First-principles data

orthorhombic PbHg3S2Se2 (space group Pmm2, No. 25), Amm2 order by r2SCAN -> ΔEf -0.25 eV/atom
Rb2GeBr2I2 (space group I4/mmm), +2% biaxial strain in the (001) plane by HSE06 -> unit-cell parameter a 5.647 Å, lattice parameter c 18.31 Å, ρ_calc 3.740 g cm⁻³, mean nearest-neighbour distance 3.129 Å, distance from germanium to the closest atom in its first coordination shell 2.823 Å, d_max from Ge to its first coordination shell 2.991 Å
orthorhombic CdZn4S2Se3 (space group Imm2, No. 44), -1% biaxial strain in the (100) plane by r2SCAN -> conduction-band effective mass 0.15 m_e
orthorhombic In3AlSbP2As (space group Ima2, No. 46), +1% biaxial strain in the (001) plane by PBEsol -> energy relative to the unstrained structure 1.296 meV/atom, avg. in-plane stress (+ = tension) 0.777 GPa
rhombohedral MgLa2GeO6 (space group R-3, No. 148), -3% biaxial strain in the (0001) plane by r2SCAN (remark: doubtful: two programs disagree under PBEsol) -> energy relative to the unstrained structure 25.96 meV/atom
Pb3Si13 (space group R3m), +3% uniaxial strain along [0001], other dimensions held by PET-OMAD-S (machine-learned potential) -> energy relative to the unstrained structure 8.030 meV/atom, σ_uniaxial (tensile > 0) 3.673 GPa
trigonal Ge2Si5C (space group P3m1, No. 156), at 12 GPa by PBEsol -> cell volume per atom 16.2 A^3/atom
monoclinic Mn2GeCl6 (space group C2/m, No. 12), spins parallel by rVV10 -> net spin moment 1.11 μB per atom
tetragonal Au3Pd (space group I4/mmm, No. 139), on the lattice of Au3Cu by SevenNet-0 (machine-learned potential) -> incompressibility 187 GPa
rhombohedral Hg4SSe2Te (space group R3m, No. 160), +0.75% biaxial strain in the (10-10) plane by SevenNet-0 (machine-learned potential) -> energy relative to the unstrained structure 0.494 meV/atom, avg. in-plane stress (+ = tension) 0.337 GPa
tetragonal Mn2In3 (space group P4/m, No. 83), on the lattice of Ti2In3 by MACE-MPA-0 (machine-learned potential) -> GH 17.20 GPa, polycrystalline Young's modulus (Hill) 46.60 GPa, elastic modulus C11 81.27 GPa, elastic modulus C12 49.91 GPa, elastic modulus C13 37.40 GPa, elastic modulus C33 71.81 GPa
cubic RuAg (space group Pm-3m, No. 221) by optB88-vdW -> density of electronic states g(E) within roughly 0.2 eV on either side of the Fermi level 1.688 states/eV per atom, mean Fermi speed 3.299 10⁵ m/s
tetragonal Ni6InSb (space group P4/mmm, No. 123) by PBEsol -> lowest optical phonon frequency at Γ (imaginary shown as negative) 113.6 1/cm
trigonal HfSnO4 (space group P-3m1, No. 164) by MGGAC -> hole effective mass (harmonic mean over directions) 3.071 m_e
tetragonal MoCrIr6 (space group P4/mmm, No. 123) by MACE-MPA-0 (machine-learned potential) -> lowest optical phonon frequency at Γ (imaginary shown as negative) 106.4 1/cm
monoclinic Mn2SiGe (space group P21, No. 4), +1.6% biaxial strain in the (001) plane by HSE06 -> net spin moment 1.24 μB per atom [experiment: unstrained MnSi0.5Ge0.5 (alloy, B20 cubic chiral, P213): saturation moment per atom = 0.5 μB (high-field magnetization)]